Computed values

PET-OMAD-S (machine-learned potential) gives monoclinic tin sesquioxide (Sn2O3) (P2_1/c) (-0.75% isotropic strain within the (001) plane) an atomic volume of 13.8 Å³ per atom.
r²SCAN gives tetragonal ZnMnSn (P4/nmm) (using the MgMnSn cell parameters) a mean density of states in a window of roughly ±0.2 eV centred on EF of 0.441 states/eV per atom, a DOS spin polarization near EF of -27.96 % and a maximum spin magnetic moment on a single atom of 4.119 Bohr magnetons.
GGA-PBEsol gives monoclinic PbGeSn2S3Se (Pm) an isotropic shear modulus μ (Hill approximation) of 19.19 GPa, a Hill-averaged Young's modulus of 50.64 GPa, a highest zone-center phonon frequency of the computed cell of 226.8 cm⁻¹, a mixing energy relative to Pb2Sn2S3Se and Ge2Sn2S3Se in the Pm structure of 16.25 meV/atom, a Poisson's ratio (Hill) of 0.319 and a polycrystalline longitudinal sound velocity of 3.494 km s⁻¹.
GGA-PBEsol predicts that orthorhombic Sr2NiSi3 (Pmm2) has a polycrystalline longitudinal sound velocity of 5.679 km s⁻¹, a polycrystalline transverse sound velocity of 3.361 km s⁻¹ and a ΘD (elastic) of 398.2 K.
vdW-DF gives CsScSe2 (R-3m) an atomic volume of 30.8 Å³ per atom.
GGA-PBEsol predicts that monoclinic scandium tantalate (ScTaO4) (C2/c) (biaxially strained by -3.6% in the (001) plane, cell otherwise fixed) has an elastic strain energy of 38.15 meV/atom and a ⟨σ∥⟩ (tension positive) of -17.25 GPa.
r²SCAN+rVV10 predicts that Cu2SiS3 (Cmc21) (-2% uniaxial strain along [100]) has a calculated bandgap of 1.47 eV. As measured, unstrained Cu2SiS3 (Cc) has a band gap of 2.56 eV (powder).
r²SCAN predicts that orthorhombic nickel disilicide (NiSi2) (Pnnm) has an atomic volume of 13.5 Å³ per atom. Experiment gives NiSi2 (Fm-3m) a volume of 13.17 Å³/atom (diffraction).
r²SCAN+rVV10 predicts that trigonal ordered MoS0.75Se0.25Te (P3m1) (+0.8% isotropic strain within the (0001) plane) has a lowest optical phonon frequency at Γ (imaginary shown as negative) of 15.63 cm⁻¹.
B1WC gives monoclinic Ag2SnPbBr6 (Cm) a calculated smallest direct gap of 3.636 eV.
PET-OMat-S (machine-learned potential) gives tetragonal Ca4AgZn (P4/mmm) an E_form of -0.20 eV atom⁻¹.
LAK predicts that trigonal Y3IrAg2 (P-3m1) has an atomic volume of 23.4 Å³ per atom.
r²SCAN predicts that GaAlAsSb (R3m) (-1% biaxial strain in the (0001) plane) has an atomic volume of 25.7 Å³ per atom.
GFN1-xTB (tight binding) gives monoclinic TiZr2S2Se4 (C2/m) (+2.25% isotropic strain within the (010) plane) (remark: doubtful: it relaxed to a cell whose proportions differ from the given one's by over 8%) an atomic volume of 21.9 Å³ per atom.
HSE predicts that monoclinic strontium metaniobate (SrNb2O6) (C2/m) has a bulk modulus B of 97 GPa.
r²SCAN predicts that rhombohedral ordered Cd0.75Hg0.25Te (R3m) has an atomic volume of 35.3 Å³ per atom.